PtMn3 (Pm-3m): theory against experiment

Lattice constant a
- calculated, DFT-PBE: 3.641 Å
- lab: 3.834 Å (γ', ordered Cu3Au type)

Volume
- calculated, DFT-PBE: 12.07 Å³/atom
- calculated, SevenNet-l3i5 (machine-learned potential): 12.38 Å³/atom
- calculated, DFT-PBEsol: 11.59 Å³/atom
- lab: 14.08 Å³/atom (diffraction)

Bulk modulus
- calculated, SevenNet-l3i5 (machine-learned potential): 262.4 GPa
- lab: 111 GPa